{"formula": "Al16Rh3", "sg": "Ccce", "xc": "r2SCAN", "states at the Fermi level [per eV per atom]": 0.20}
{"formula": "CuF6Ge", "sg": "P21/c", "xc": "r2SCAN", "mean electron mass [electron masses]": 12.00}
{"formula": "B4PtY", "sg": "I4/mmm", "xc": "r2SCAN", "states at the Fermi level [per eV per atom]": 0.18}
{"formula": "Pd6Si", "sg": "Cmcm", "xc": "r2SCAN", "field gradient Vzz (Si) [×10²¹ V/m²]": 1.26, "field gradient's asymmetry (Si)": 0.98}
{"formula": "Ag2Ca5Si2", "sg": "Cmce", "xc": "r2SCAN", "colour CIELAB (L*)": 71, "colour CIELAB (a*)": 5, "colour CIELAB (b*)": -13, "colour CIELAB (C*)": 14}
{"formula": "La5Mg4Ga", "sg": "P4/mmm", "xc": "r2SCAN", "bulk modulus [GPa]": 37}
{"formula": "Cl4Cs2Mg", "sg": "Pnma", "xc": "r2SCAN+rVV10 shifted to the HSE06 gap", "refractive index at long wavelengths": 1.61, "electronic permittivity": 2.59, "refractive index at 589 nm": 1.63, "birefringence at long wavelengths": 0.013, "birefringence at 589 nm": 0.014, "Abbe number": 51}
{"formula": "Ca3GdO12Ti4", "sg": "Pm", "xc": "r2SCAN+U", "site moments (Gd) [μB]": 6.85}
{"formula": "Sr2Zn3InAl4", "sg": "P-4m2", "xc": "r2SCAN", "quadrupole coupling size (In) [MHz]": 164, "highest NQR line (In) [MHz]": 27.3}
{"formula": "Sc2HfCu4Si4", "sg": "Immm", "xc": "r2SCAN", "colour CIELAB (L*)": 76, "colour CIELAB (a*)": -3, "colour CIELAB (b*)": 1, "colour CIELAB (C*)": 3}
{"formula": "Ba2Cu15Pd2", "sg": "R-3m", "xc": "r2SCAN", "mean interband ε2 from 800 to 2500 nm": 42}
{"formula": "YbCoGe2", "sg": "Cmcm", "xc": "r2SCAN", "mean Bader charge (Yb) [e]": 1.46, "mean Bader charge (Co) [e]": -0.50, "mean Bader charge (Ge) [e]": -0.48}
{"formula": "Co2GaNb2", "sg": "Immm", "xc": "r2SCAN", "quadrupole coupling size (Co) [MHz]": 31.1, "highest NQR line (Co) [MHz]": 6.27, "field gradient Vzz (Ga) [×10²¹ V/m²]": 7.82, "field gradient's asymmetry (Ga)": 0.72, "quadrupole coupling size (Ga) [MHz]": 32.3, "highest NQR line (Ga) [MHz]": 17.5}
{"formula": "Nb2NiV3", "sg": "P63/mmc", "xc": "r2SCAN", "elastic constant (C11) [GPa]": 296, "elastic constant (C12) [GPa]": 153, "elastic constant (C13) [GPa]": 142, "elastic constant (C33) [GPa]": 362, "elastic constant (C44) [GPa]": 72.7}
{"formula": "Sr5In3", "sg": "P63/mcm", "xc": "r2SCAN", "net moment [μB per atom]": 0.00}
{"formula": "RbVO(P2O7)", "sg": "P21/c", "xc": "r2SCAN", "quadrupole coupling size (V) [MHz]": 4.26, "highest NQR line (V) [MHz]": 0.891}
{"formula": "InLaRh2", "sg": "P4/mmm", "xc": "r2SCAN", "remark": "metallic, and in good metals electrons carry most of the heat", "bulk over shear modulus": 4.02, "longitudinal sound speed [km/s]": 4.03, "transverse sound speed [km/s]": 1.74, "mean sound speed [km/s]": 1.97, "Debye temperature [K]": 218, "minimum lattice thermal conductivity [W/(m K)]": 0.58}
{"formula": "Co2Fe4SiSn", "sg": "P-4m2", "xc": "r2SCAN", "nearest neighbours (Co–Si) [Å]": 2.43, "nearest neighbours (Fe–Co) [Å]": 2.43, "nearest neighbours (Fe–Fe) [Å]": 2.44, "nearest neighbours (Fe–Sn) [Å]": 2.57}
{"formula": "LiCaGaP2", "sg": "C2/m", "xc": "r2SCAN", "electron density of states mass [m_e]": 1.2, "effective density of conduction states at 300 K [per cm³]": 3.5e+19, "distance to the next conduction band [eV]": 0.48, "hole mass [m_e]": 0.43, "hole density of states mass [m_e]": 1.2, "effective density of valence states at 300 K [per cm³]": 3.1e+19}
{"formula": "Cu2Ga3Sr", "sg": "P6/mmm", "xc": "r2SCAN", "states at the Fermi level per eV per atom of its element (Sr 4d)": 0.31, "states at the Fermi level per eV per atom of its element (Cu 3d)": 0.087, "states at the Fermi level per eV per atom of its element (Ga 4s)": 0.051, "states at the Fermi level per eV per atom of its element (Ga 4p)": 0.27}
{"formula": "B4Mo3O12Sr", "sg": "P1", "xc": "r2SCAN+U", "bulk over shear modulus": 3.05, "longitudinal sound speed [km/s]": 7.14, "transverse sound speed [km/s]": 3.41, "mean sound speed [km/s]": 3.84, "Debye temperature [K]": 511, "minimum lattice thermal conductivity [W/(m K)]": 1.6}
{"formula": "Cl6Cs2CuK", "sg": "Fm-3m", "xc": "r2SCAN+rVV10", "electrons per atom (filled shells, Cl 3p)": 5.6, "band centre from the valence band top (filled shells, Cl 3p) [eV]": -1.17}
{"formula": "Ca3Al2N4", "sg": "P21/c", "xc": "r2SCAN + spin-orbit coupling", "valence spin splitting [meV]": 0.00, "valence spin splitting coefficient α [eV Å]": 0.00, "conduction spin splitting [meV]": 0.00, "conduction spin splitting coefficient α [eV Å]": 0.00}
{"formula": "cubic double perovskite barium gadolinium niobate", "xc": "r2SCAN", "volume [Å³ per atom]": 15.5, "expt.": "Ba2GdNbO6 (I4/m): volume = 15.33 Å³/atom (diffraction)"}